Calculated properties

At the PBE level, CdZnO2 (R3m) (-0.5% biaxial strain in the (11-20) plane) shows an atomic volume of 14.5 Å3/atom.
Experiment gives Ru2FeSi (Fm-3m) an ordered moment of 3.7 μB (Heusler, L21/B2, for Fe, 4.2 K). At the BLYP level, Ru$_{2}$FeSi (Fm-3m) shows a density of states within about 0.2 eV of the Fermi energy of 0.589 states/eV per atom, an average v$_{F}$ of 3.433 10⁵ m/s, a spin polarization near E$_{F}$ of 65.38 % and a maximum local spin moment of 3.047 μ_B.
According to EAM (force field), NiAg (R-3m) has a C44 of 33.44 GPa, an isotropic Poisson ratio (VRH) of 0.367, a longitudinal sound velocity v$_{l}$ (polycrystalline) of 4.309 km s⁻¹, a polycrystalline transverse sound velocity of 1.974 km s⁻¹ and an elastic Debye temperature θ$_{D}$ of 271.2 K.
At the r2SCAN level, Mg$_{2}$Zn$_{3}$O$_{5}$ (Imm2) (biaxial ε$_{∥}$ = -3%, (010) plane) shows an a-axis length of 3.132 Å, a length of lattice vector b of 16.56 Å, a unit cell dimension c of 4.421 Å, a ρ of 4.704 g/cm3, a mean nearest-neighbour (NN) spacing of 1.947 Å and a minimum distance from Mg to its nearest neighbors of 1.935 Å.
At the PBE level, FeB-type TiSi (Pnma) (uniaxial strain ε = +3% along [010]) shows a lowest zone-center optical phonon frequency (negative if imaginary) of 168.5 cm-1.
According to PBEsol, FeCo$_{2}$Ni$_{3}$ (P4mm) has a density of states within about 0.2 eV of the Fermi energy of 1.085 states/eV per atom, a spin polarization near E$_{F}$ of -65.62 % and a maximum local spin moment of 2.458 μ_B.
Experiment gives TaB2 (P6/mmm) a volume of 8.98 Å³/atom (diffraction). According to PBE, AlB2-type TaB$_{2}$ has an atomic volume of 9.2 Å3/atom.
In experiments on Tl3AsSe3 (R3m) at ambient pressure, a = 9.87, c = 7.094 Å (diffraction) and the density is 7.83 g/cm³. According to r2SCAN, Tl$_{3}$AsSe$_{3}$ (R3m) (external pressure of 1 GPa) has an a-axis length of 9.914 Å, a unit cell dimension c of 7.107 Å, a ρ of 7.617 g/cm3, a mean nearest-neighbour (NN) spacing of 2.720 Å, a minimum distance from Tl to its nearest neighbors of 3.152 Å and a longest Tl bond length in the first coordination shell of 3.958 Å.